Simulation summary

compound	space group	case	experiment	theory	remark	result
CdMgSSe	P3m1	(10-10) biaxial strain, ε = -1.6%	-	GGA-PBE	-	unit cell dimension c 6.755 Å; theoretical density 3.966 g/cm³; mean nearest-neighbor separation 2.538 Å; shortest center-to-vertex distance in the Cd coordination polyhedron 2.551 Å; largest Cd–ligand distance in the first coordination shell 2.628 Å; perpendicular strain ε<sub>⊥</sub> along the (10-10) normal 1.642 %
Pb<sub>3</sub>Se<sub>7</sub>Zr<sub>2</sub>	I4/mmm	-	-	GGA-PBEsol	doubtful	unit cell dimension c 24.58 Å
sodium scandium tetrafluoride	P-6	(11-20) biaxial strain, ε = -1%	-	r²SCAN	-	unit cell dimension c 6.422 Å; theoretical density 3.829 g/cm³; mean nearest-neighbor separation 2.163 Å; shortest center-to-vertex distance in the F coordination polyhedron 2.110 Å; largest F–ligand distance in the first coordination shell 2.691 Å; perpendicular strain ε<sub>⊥</sub> along the (11-20) normal 0.971 %
AlO<sub>6</sub>Y<sub>3</sub>	R3	-	-	GGA-PBEsol	doubtful	unit cell dimension c 14.18 Å
CdMg<sub>2</sub>O<sub>5</sub>Zn<sub>2</sub>	R3m	(10-10) biaxial strain, ε = +2.25%	-	GGA-PBE	-	unit cell dimension c 42.25 Å; theoretical density 4.596 g/cm³; mean nearest-neighbor separation 2.028 Å; shortest center-to-vertex distance in the Cd coordination polyhedron 2.188 Å; largest Cd–ligand distance in the first coordination shell 2.265 Å; perpendicular strain ε<sub>⊥</sub> along the (10-10) normal -2.288 %
LaAgSb2	P4/nmm	+2.4% biaxial strain in the (100) plane	unstrained LaAgSb2 (tetragonal layered, P4/nmm): a = 4.394, c = 10.868 Å (single crystal, 240 K, single-crystal X-ray diffraction)	r²SCAN	-	unit cell dimension c 11.33 Å; theoretical density 7.368 g/cm³; mean nearest-neighbor separation 3.051 Å; shortest center-to-vertex distance in the Sb coordination polyhedron 2.883 Å; largest Sb–ligand distance in the first coordination shell 3.495 Å; perpendicular strain ε<sub>⊥</sub> along the (100) normal -1.797 %
Cu<sub>2</sub>GaInO<sub>4</sub>	P-3m1	(10-10) biaxial strain, ε = -1%	-	GGA-PBE	-	unit cell dimension c 11.56 Å; theoretical density 6.123 g/cm³; mean nearest-neighbor separation 1.913 Å; shortest center-to-vertex distance in the O coordination polyhedron 1.847 Å; largest O–ligand distance in the first coordination shell 2.097 Å; perpendicular strain ε<sub>⊥</sub> along the (10-10) normal 1.046 %
SrCaFe2Bi4	P4mm	-	-	GGA-PBE	not the ground state; doubtful	unit cell dimension c 10.87 Å; average distance from the Fe site to its 4 nearest neighbors 2.762 Å